compound	space group	system	theory	remark	result	experimental value
Hf$_{3}$ZrO$_{8}$	No. 115	-	r²SCAN	-	cell length a 3.571 Å; unit-cell edge length c 10.38 Å; ρ 9.471 g/cc; average distance from each atom to its closest neighbor 2.057 Å; shortest O–X distance (X in the first shell) 2.054 Å; maximum first-shell O–neighbour separation r$_{max}$ 2.067 Å	-
Al$_{5}$PAs$_{4}$	No. 82	-	GGA-PBEsol	-	cell length a 8.914 Å; unit-cell edge length c 5.638 Å; ρ 3.452 g/cc; average distance from each atom to its closest neighbor 2.417 Å; shortest As–X distance (X in the first shell) 2.454 Å; maximum first-shell As–neighbour separation r$_{max}$ 2.460 Å	-
Au$_{2}$GaAl$_{3}$	No. 47	at 3 gigapascals	GGA-PBE	-	cell length a 3.651 Å; b-axis length 3.969 Å; unit-cell edge length c 7.745 Å; ρ 8.057 g/cc; average distance from each atom to its closest neighbor 2.671 Å	-
Ta$_{7}$Fe$_{6}$B$_{8}$	No. 175	-	GGA-PBE	-	cell length a 9.056 Å; unit-cell edge length c 3.189 Å	-
SnGeSi6	P-42m	-	GGA-PBE	-	cell length a 5.643 Å; unit-cell edge length c 5.652 Å; ρ 3.321 g/cc; average distance from each atom to its closest neighbor 2.422 Å; shortest Ge–X distance (X in the first shell) 2.440 Å; maximum first-shell Ge–neighbour separation r$_{max}$ 2.440 Å	-
ScInN$_{2}$	No. 166	+1.2% biaxial strain parallel to (0001)	GGA-PBEsol	-	cell length a 3.291 Å; unit-cell edge length c 15.46 Å; ρ 6.451 g/cc; average distance from each atom to its closest neighbor 2.277 Å; shortest N–X distance (X in the first shell) 2.258 Å; maximum first-shell N–neighbour separation r$_{max}$ 2.334 Å	-
ZrSi$_{5}$C$_{3}$Ge$_{3}$	No. 6	-	GGA-PBEsol	-	cell length a 7.499 Å; b-axis length 3.022 Å; unit-cell edge length c 8.414 Å; ρ 4.383 g/cc; average distance from each atom to its closest neighbor 2.055 Å; β angle of the conventional unit cell 105.2 deg	-
Mg3Zn5S8	Pm	-2% biaxial strain in the (100) plane	r²SCAN	-	cell length a 6.851 Å; b-axis length 3.799 Å; unit-cell edge length c 12.43 Å; ρ 3.370 g/cc; average distance from each atom to its closest neighbor 2.334 Å; shortest Zn–X distance (X in the first shell) 2.309 Å	-
PbGe$_{3}$Te$_{4}$	No. 8	-	GGA-PBEsol	-	cell length a 12.19 Å; b-axis length 8.558 Å; unit-cell edge length c 4.314 Å; ρ 6.907 g/cc; average distance from each atom to its closest neighbor 2.878 Å; β angle of the conventional unit cell 91.10 deg	-
NiWNb$_{2}$Mo$_{4}$	No. 123	+0.5% biaxial strain parallel to (001)	GGA-PBE	-	cell length a 4.507 Å; unit-cell edge length c 6.275 Å; ρ 10.58 g/cc; average distance from each atom to its closest neighbor 2.743 Å; shortest W–X distance (X in the first shell) 2.739 Å; maximum first-shell W–neighbour separation r$_{max}$ 2.739 Å	-
Sr$_{2}$HfZrO$_{6}$	No. 225	at 5 gigapascals	GGA-PBEsol	-	cell length a 8.163 Å; ρ 6.606 g/cc; average distance from each atom to its closest neighbor 2.209 Å; shortest Sr–X distance (X in the first shell) 2.886 Å; maximum first-shell Sr–neighbour separation r$_{max}$ 2.886 Å; ΔV/V$_{0}$ -2.740 %	-
MnP-type NiSi	No. 62	-1.2% [001] uniaxial strain	GGA-PBE	-	cell length a 5.177 Å; b-axis length 3.390 Å; unit-cell edge length c 5.551 Å; ρ 5.918 g/cc; average distance from each atom to its closest neighbor 2.285 Å; shortest Ni–X distance (X in the first shell) 2.285 Å	NiSi (Pnma): a = 5.182, b = 3.334, c = 5.619 Å (powder X-ray diffraction, on the paper's own axes); unstrained NiSi (Pnma): density = 5.92 g/cm³
Ni$_{4}$Cd$_{3}$Si$_{3}$	No. 6	+0.8% biaxial strain parallel to (100)	GGA-PBEsol	-	cell length a 5.416 Å; b-axis length 3.916 Å; unit-cell edge length c 6.872 Å; ρ 7.476 g/cc; average distance from each atom to its closest neighbor 2.399 Å; shortest Cd–X distance (X in the first shell) 2.611 Å	-
TiRh	P-6m2	-	GGA-PBEsol	doubtful	cell length a 2.857 Å; unit-cell edge length c 4.126 Å	-
SiGe	No. 8	-	GGA-PBE	-	cell length a 13.15 Å; b-axis length 3.971 Å; unit-cell edge length c 5.607 Å; ρ 3.785 g/cc; average distance from each atom to its closest neighbor 2.403 Å; β angle of the conventional unit cell 115.2 deg	-
TaOsHgZn	No. 99	at 8 gigapascals	GGA-PBEsol	-	cell length a 3.227 Å; unit-cell edge length c 6.019 Å; ρ 16.88 g/cc; average distance from each atom to its closest neighbor 2.593 Å; average distance from the Ta site to its 9 nearest neighbors 2.759 Å	-
Pb$_{3}$ZrTi$_{2}$O$_{9}$	No. 99	-	GGA-PBE	-	cell length a 3.919 Å; unit-cell edge length c 13.99 Å; ρ 7.360 g/cc; average distance from each atom to its closest neighbor 2.035 Å	-
Mn3Al	Fm-3m	-	GGA-PBE	not the ground state	cell length a 5.720 Å; ρ 6.807 g/cc; average distance from each atom to its closest neighbor 2.477 Å	Mn3Al (Fm-3m): a = 5.79 Å (film, 50 nm, X-ray diffraction)
WMoS$_{2}$Se$_{2}$	No. 187	-1.2% biaxial strain parallel to (0001)	rev-vdW-DF2	-	cell length a 3.193 Å; unit-cell edge length c 12.82 Å; ρ 7.360 g/cc; average distance from each atom to its closest neighbor 2.469 Å; shortest S–X distance (X in the first shell) 2.422 Å; maximum first-shell S–neighbour separation r$_{max}$ 2.422 Å	-
Ti$_{3}$Nb$_{2}$N$_{5}$	No. 166	at 3 gigapascals	LDA	-	cell length a 2.982 Å; unit-cell edge length c 37.09 Å; ρ 6.967 g/cc; average distance from each atom to its closest neighbor 2.102 Å	-
AlBSb$_{2}$	No. 51	at 3 gigapascals	rev-vdW-DF2	-	cell length a 5.287 Å; b-axis length 4.395 Å; unit-cell edge length c 7.221 Å; ρ 5.569 g/cc; average distance from each atom to its closest neighbor 2.365 Å; shortest Sb–X distance (X in the first shell) 2.225 Å	-
Hf$_{3}$ZrS$_{8}$	No. 12	+1.6% [001] uniaxial strain	PBE+D3(BJ)	-	cell length a 13.13 Å; b-axis length 3.605 Å; unit-cell edge length c 12.71 Å; ρ 5.585 g/cc; average distance from each atom to its closest neighbor 2.545 Å; shortest S–X distance (X in the first shell) 2.542 Å	-
Ni2AuSn	Cmcm	+1.2% biaxial strain in the (001) plane	GGA-PBEsol	-	cell length a 6.139 Å; b-axis length 8.886 Å; unit-cell edge length c 4.228 Å; ρ 12.47 g/cc; average distance from each atom to its closest neighbor 2.586 Å; shortest Ni–X distance (X in the first shell) 2.572 Å	-
Li3CuV4O12	C2	-	PBE+U	-	cell length a 11.19 Å; b-axis length 11.89 Å; unit-cell edge length c 5.700 Å; β angle of the conventional unit cell 120.4 deg	-